Sn2SiGe2 [Cm] by HSE06 => atomic volume 26.7 Å³ per atom
Cs2 H6 Na1 Sc1 [Fm3̄m] by PBEsol => atomic volume 17.5 Å³ per atom
Ga2 Se1 Te1 [R3m], -1.5% biaxial strain in the (0001) plane by r2SCAN+D3(BJ) => atomic volume 26.9 Å³ per atom
Ge1 Si4 Sn1 [Cm] by r²SCAN => atomic volume 22.6 Å³ per atom
NaKBr2 [Fm-3m] by LDA => atomic volume 25.3 Å³ per atom
Ba1 Mn2 Sn2 [I4/mmm] by r2SCAN-L => atomic volume 26.1 Å³ per atom
CuGaO2 [I-42d] by PBEsol => atomic volume 11.6 Å³ per atom [expt.: CuGaO2 (R-3m): volume 11.32 Å³/atom (diffraction)]
Cu1 Pt3 [I4/mmm] by r2SCAN+rVV10 => atomic volume 14.3 Å³ per atom
O12 Pb5 Sn3 [P1] by MACE-MPA-0 (machine-learned potential) => atomic volume 15.6 Å³ per atom
Au4 Ba2 Ga1 In2 Zn1 [C222] by MACE-MPA-0 (machine-learned potential) => atomic volume 25.5 Å³ per atom
Cr1 O3 Zn1 [R3̄] by GAM => atomic volume 10.5 Å³ per atom
B1 Rh1 [I4₁md] by PET-OMAD-S (machine-learned potential) => atomic volume 10.1 Å³ per atom
Cu3 La2 Ni1 [Pmm2] by PET-OMat-S (machine-learned potential) => atomic volume 20.4 Å³ per atom
Cu1 Ta1 [Cmcm] by MACE-MPA-0 (machine-learned potential) => atomic volume 15.1 Å³ per atom
Si2 V1 W1 [P6̄m2] by SCAN => atomic volume 13.9 Å³ per atom
Cd4 S5 Sn1 [I4/mmm] by PBEsol => atomic volume 20.4 Å³ per atom
Br1 Cl2 Tl1 [Cm] by PET-OMat-S+D3(BJ) (machine-learned potential) => atomic volume 30.1 Å³ per atom
rock-salt AlSb by PBEsol => atomic volume 23.0 Å³ per atom [expt.: AlSb (F-43m): volume 28.86 Å³/atom (diffraction)]
Ge1 Hf3 O8 [Immm] by PBEsol => atomic volume 11.7 Å³ per atom
Co1 Ge1 S1 Te1 [Cm] by HSE06 => atomic volume 19.6 Å³ per atom
Cr2 Hf1 Mo2 Zr1 [Imm2] by HSE03 => atomic volume 16.3 Å³ per atom
C3 Si2 Ta1 [I4̄m2] by MS-B86bl => atomic volume 11.7 Å³ per atom
Al1 Rh1 Ta1 [Imma] by MACE-MPA-0 (machine-learned potential) => atomic volume 15.4 Å³ per atom
Br4 Li1 Ni1 [I4̄] by PET-OMat-S (machine-learned potential) => atomic volume 32.6 Å³ per atom